First-principles data

crystal  symmetry  experiment  functional  result
ScAl4N5  Immm  Al0.8Sc0.2N (wurtzite, P63mc): refractive index = 2.124 (film, at 1550 nm, in the basal plane, prism coupling)  DFT (PBEsol)  real part of the complex refractive index at 193 nm 2.967; k (193 nm) 0.825; static refractive index n(0) averaged over directions 2.515
HgPbSe  P4/nmm  -  DFT (PBEsol)  real part of the complex refractive index at 193 nm 0.763